Within PBEsol, GaAlNAs (P3m1, No. 156) (+1% biaxial strain in the (0001) plane) is found to have a volume of 16.7 Å³ per atom.
Within LDA+SOC, HfSSe (P6<sub>3</sub>mc, No. 186) is found to have a volume of 21.8 Å³ per atom.
Within Stillinger-Weber (force field), Hg<sub>6</sub>S<sub>5</sub>Se (P3m1, No. 156) is found to have a volume of 25.6 Å³ per atom.
Within PBEsol, HfZr3O8 (Cmmm) (at 6 GPa) is found to have a volume of 10.5 Å³ per atom.
cubic rubidium hexabromostannate was studied in RPBE, where its volume equals 42.4 Å³ per atom.
Within MACE-MPA-0 (machine-learned potential), Mn<sub>3</sub>SSe<sub>2</sub> (C2/m, No. 12) (+3% biaxial strain in the (010) plane) is found to have a volume of 19.8 Å³ per atom.
K<sub>2</sub>SeO (P6<sub>3</sub>mc, No. 186) was studied in PBEsol, where its volume equals 24.9 Å³ per atom.
GaAlPSb (Pmm2) was studied in SevenNet-0 (machine-learned potential), where its volume equals 24.9 Å³ per atom.
YNi4Al (P-6m2) (-1% biaxial strain in the (10-10) plane) was studied in PBE, where its volume equals 14.1 Å³ per atom.
Within MACE-MPA-0 (machine-learned potential), ScHf2Nb (Pmm2) (+0.75% biaxial strain in the (001) plane) is found to have a volume of 21.5 Å³ per atom.
PbNdZnTaO6 (F-43m) was studied in PBE, where its volume equals 13.1 Å³ per atom.
Within PET-OMat-S (machine-learned potential), 10H-ZnS (P63mc) (+3% biaxial strain in the (10-10) plane) is found to have a volume of 21.0 Å³ per atom. As measured, unstrained ZnS (10-layer polytype, P63mc) has a volume of 19.76 Å³/atom (diffraction).